formula & space group & case & functional & remark & result & expt. \\
\hline
cubic aluminum & Fm-3m & under 9 GPa & PBE & - & D(E) averaged from about 0.2 eV below to about 0.2 eV above EF 0.358 states/eV per atom; average electron speed at the Fermi level 14.65 10⁵ m/s & - \\
TiSnS3Te & P3m1 & +1% biaxial strain in the (0001) plane & PBE+D3(BJ) & - & (0001) out-of-plane strain -0.622 % & - \\
wurtzite cadmium(II) oxide & P63mc & - & PBE & - & Debye temperature derived from elastic moduli 227.5 K & CdO (NaCl structure, Fm-3m): Debye temperature = 255 K (diffraction, divalent-ion scattering factors, X-ray Debye-Waller factors) \\
NaCl-type magnesium telluride & - & under 3 GPa & PBE & - & theoretical density 5.010 g cm⁻³; mean nearest-neighbour distance 2.931 Å; minimum distance from Mg to any other atom 2.931 Å & MgTe (wurtzite, P63mc) at ambient pressure: density = 3.85 g/cm³ \\
hexagonal terbium neodymium manganese boride Tb2NdMn11B4 & P6/mmm & - & PBE & - & a-axis length 5.239 Å; cell parameter along the c axis 9.996 Å & - \\
Ni3Ir & Pmm2 & on the lattice of Ru3Ir & PBEsol & - & magnetization M 0.7 μB per atom & - \\
monoclinic Na5Cl3I2 & C2/m & biaxially strained by -0.5% in the (001) plane & HSE06@PBE & - & calculated bandgap energy 4.4 eV & - \\
rhombohedral lithium magnesium cobalt oxide LiMg2Co3O8 & R3m & - & SevenNet-0 (machine-learned potential) & - & elastic stiffness constant C44 30.90 GPa; Poisson's ratio νH in the Hill approximation 0.324; polycrystalline P-wave velocity 5.742 km s⁻¹; polycrystalline shear wave velocity 2.932 km s⁻¹; Debye temperature derived from elastic moduli 454.3 K & - \\
orthorhombic tridymite (silicon dioxide) & C2221 & biaxially strained by -2% in the (001) plane & HSE06@PBE & - & calculated minimum vertical band gap 7.519 eV & unstrained SiO2 (P42/mnm): optical gap = 8.75 eV (single crystal, 290 K, optical absorption threshold) \\
trigonal Al3PAsSb & P3m1 & - & PBEsol & - & elastic stiffness constant C13 36.48 GPa; elastic stiffness constant C33 134.9 GPa; elastic stiffness constant C44 31.41 GPa; Poisson's ratio νH in the Hill approximation 0.272; Vickers hardness predicted by an empirical model 5.495 GPa; polycrystalline P-wave velocity 5.724 km s⁻¹ & - \\
CoAg & Cmmm & - & EAM (force field) & - & mean atomic volume 14 Å³ per atom & - \\
InNbC2 & P3m1 & P3m1 order with 12% unlike pairs & PBEsol & - & theoretical density 6.507 g cm⁻³; mean nearest-neighbour distance 2.106 Å; a-axis length 3.616 Å; cell parameter along the c axis 20.89 Å & - \\
Nb5CN4 & P-6m2 & at 6 GPa & PBEsol & - & relative volume variation -1.768 % & - \\
cubic W-Fe-Al compound WFe2Al & Fm-3m & - & r2SCAN & not the ground state & magnetization M 0.2 μB per atom & - \\
W2S3Te & P-3m1 & P3m1 order with 5% unlike pairs & r2SCAN & doubtful: it includes the strain energy of another functional's geometry & E_form -0.6 eV atom⁻¹ & - \\
tetragonal hafnium titanium nitride HfTiN2 & P4/nmm & - & TPSS & - & D(E) averaged from about 0.2 eV below to about 0.2 eV above EF 0.400 states/eV per atom & - \\
monoclinic hafnium zirconium nitride HfZr2N3 & C2/m & atomic ordering with Immm symmetry & LDA & - & calculated bandgap energy 0.0 eV & - \\
Ba2FeNbO6 & Amm2 & -1.6% biaxial strain in the (001) plane & PBE & - & longest center-to-vertex distance in the Nb coordination polyhedron 2.012 Å; (001) out-of-plane strain 0.795 % & - \\
trigonal lanthanum copper chromium oxide LaCuCr3O8 & P3m1 & - & PBE+U & - & E_form -2.2 eV atom⁻¹ & - \\
cubic Ag-In-Sn compound AgInSn & F-43m & - & PBE & - & mean atomic volume 27 Å³ per atom & - \\
tetragonal Ru-Co-Ni compound RuCo2Ni & P4/mmm & - & MACE-MPA-0 (machine-learned potential) & - & minimum optical phonon frequency ω_min at the Γ point (imaginary modes negative) 147.3 1/cm & - \\
GeAsSe & - & 2D slab, uniaxial strain of +2% in the sheet plane, transverse to the shortest primitive vector, no Poisson relaxation & PBE & - & conduction band minimum below the vacuum level 4.0 eV & - \\
In2GaSb2Bi & Imm2 & -3% uniaxial strain along [001] & PBEsol & - & uniaxial stress σ (positive in tension) -0.978 GPa & - \\
Cu2NF & P-4m2 & at 15 GPa & r2SCAN & - & mean atomic volume 10 Å³ per atom & - \\